Computed values

Q: What does vdW-DF-C09 give for Ga2PCl (P-6m2)?
A: The reciprocal of the direction-averaged inverse hole effective mass is 0.992 m0.

Q: What does GGA-PBE give for In5AlP6 (Pm)?
A: The electron effective mass is 0.07 m0.

Q: What does GGA-PBEsol give for BaAl2SnO6 (R32)?
A: The cell volume per atom is 11.1 Å³/atom.

Task: estimate the DFT-LDA result for In2GaAlN4 (P3m1) (P3m1 order with 30% unlike pairs) (remark: doubtful: it includes the strain energy of another functional's geometry).
Answer: total energy with respect to the P3m1 configuration with 40% unlike-atom pairs 1.807 meV atom⁻¹

Task: estimate the r2SCAN+rVV10 result for Sn3Si5 (P3m1) (on the lattice of Ge3Si5).
Answer: density of states within about 0.2 eV of the Fermi energy 0.100 states/eV per atom

Task: estimate the GGA-PBE result for In3GaP3As (Pm).
Answer: cell length a 7.234 Å, cell length b 4.168 Å, c 7.250 Å, mass density 4.691 g/cm^3 and mean nearest-neighbour (NN) spacing 2.503 Å

Task: estimate the GGA-PBEsol result for SrAg2As2 (P4/nmm).
Answer: mass density 6.997 g/cm^3, mean nearest-neighbour (NN) spacing 2.744 Å, cell length a 4.392 Å, c 11.15 Å and average distance from the Ag site to its first coordination shell 2.657 Å

Q: What does GGA-PBE give for Cs4InNbBr12 (R-3m) (+0.8% uniaxial strain along [11-20])?
A: The cell volume per atom is 40.4 Å³/atom.

In experiments on NbAs (I41md), the bulk modulus is 180 GPa (tetragonal, high-pressure XRD).
Q: What does RPBE give for NbAs (I41md)?
A: The bulk modulus B is 154 GPa.

Q: What does GGA-PBE give for B3 AlP (+1.6% biaxial strain in the (110) plane, other dimensions held)?
A: The mean nearest-neighbour (NN) spacing is 2.403 Å, the shortest bond length from Al to its first coordination sphere is 2.403 Å and the longest Al–X distance (X = first-shell neighbor) is 2.416 Å.

In experiments on WO3 (monoclinic, P21/c), the formation enthalpy is -842.7 kJ/mol (298 K).
Task: estimate the GGA-PBE result for WO3 (Imma) (remark: doubtful: it includes the strain energy of another functional's geometry).
Answer: formation enthalpy -2.12 eV/atom

Task: estimate the GGA-PBEsol result for Pb2Sn8Se5Te5 (Cm).
Answer: calculated electronic band gap 0.00 eV

Q: What does EAM (force field) give for Co6PdNi (Pm) (-4.5% biaxial strain in the (001) plane)?
A: The cell volume per atom is 11.0 Å³/atom.

Task: estimate the EAM (force field) result for L12 Pd3Pt (Pm-3m).
Answer: cell volume per atom 14.6 Å³/atom

Q: What does GGA-PBE give for CsGeI3 (P4/mbm)?
A: The mass density is 4.502 g/cm^3, the mean nearest-neighbour (NN) spacing is 3.221 Å, the cell length a is 8.452 Å, the c is 6.054 Å and the mean Ge-site bond distance (CN = 6) is 3.008 Å.

Q: What does GGA-PBE give for TaW2 (I4/mmm)?
A: The in-plane ρλ product is 9.621 10⁻¹⁶ Ω m² and the bulk resistivity × MFP, c direction is 11.37 10⁻¹⁶ Ω m².

Task: estimate the PET-MAD-S 1.6 (machine-learned potential) result for VReIrPt (Pmm2) (-3% biaxial strain in the (001) plane).
Answer: cell volume per atom 13.6 Å³/atom

Q: What does r²SCAN give for Pt3PdGe2Si2 (Pm) (-0.8% uniaxial strain along [001])?
A: The cell volume per atom is 15.7 Å³/atom.

Q: What does r²SCAN give for Au2PbSb2 (Cmcm) (remark: doubtful: it includes the strain energy of another functional's geometry)?
A: The formation enthalpy is 0.17 eV/atom.

Q: What does r²SCAN give for CsRb3Co2O4 (P-1)?
A: The net magnetization is 0.00 μB/atom.

Experiment gives Cu2FeSnSe4 (I-42m) a formation enthalpy of -0.329 eV/atom (298.15 K, calorimetry of direct synthesis from the elements).
Q: What does r2SCAN+rVV10 give for stannite-type Cu2FeSnSe4 (remark: doubtful: it includes the strain energy of another functional's geometry)?
A: The formation enthalpy is -0.34 eV/atom.

Q: What does rSCAN give for Mg4Ag3Au (Im-3m) (-2.25% biaxial strain in the (001) plane)?
A: The cell volume per atom is 17.6 Å³/atom.

Q: What does GGA-PBE give for PdSe (P42/m) (+3% biaxial strain in the (001) plane)?
A: The strain perpendicular to the (001) plane is -2.991 %.

Q: What does GGA-PBEsol give for InGaN2 (P63mc) (at 6 GPa)?
A: The ΔV/V is -3.639 %.

Task: estimate the HSE06@PBE result for Li2BiAsCl12 (P-1).
Answer: calculated direct gap E_g,dir 1.511 eV

In experiments on VO2 (tetragonal, P42/mnm), the density is 4.65 g/cm³ (theoretical density).
Q: What does GGA-PBEsol give for rutile VO2 (P42/mnm) (spins alternating (001) planes)?
A: The mass density is 4.804 g/cm^3 and the mean nearest-neighbour (NN) spacing is 1.897 Å.

Experiment gives unstrained BN (phase not stated) a density of 2.25 g/cm³ (300 K). Experiment gives unstrained BN (α, hexagonal, P-6m2) a = 2.504, c = 6.661 Å.
Task: estimate the rev-vdW-DF2 result for BN (P-6m2) (-2.4% biaxial strain in the (0001) plane).
Answer: cell length a 2.450 Å, mass density 2.451 g/cm^3, mean nearest-neighbour (NN) spacing 1.415 Å, shortest bond length from B to its first coordination sphere 1.415 Å, longest B–X distance (X = first-shell neighbor) 1.415 Å and strain perpendicular to the (0001) plane -0.153 %

Experiment gives NiO (Fm-3m) a volume of 9.12 Å³/atom (diffraction).
Q: What does PET-OMat-S (machine-learned potential) give for bunsenite (NiO) (remark: not the ground state)?
A: The cell volume per atom is 9.4 Å³/atom.

Task: estimate the PBE0@PBE result for a freestanding sheet of Pb2SSe (+1.5% biaxial strain in its plane) (remark: doubtful).
Answer: E_vac − E_VBM 5.11 eV

Q: What does GLLB-SC give for α-Al2O3 (-3.6% biaxial strain in the (0001) plane)?
A: The reciprocal of the direction-averaged inverse hole effective mass is 1.103 m0.

Task: estimate the MS2 result for Fe5Co4Pt (P4/mmm).
Answer: net magnetization 2.20 μB/atom

Task: estimate the SevenNet-l3i5 (machine-learned potential) result for CsSnF3 (Pm-3m).
Answer: wavenumber of the lowest-lying optical phonon at the Brillouin zone centre (negative if imaginary) -142.4 cm-1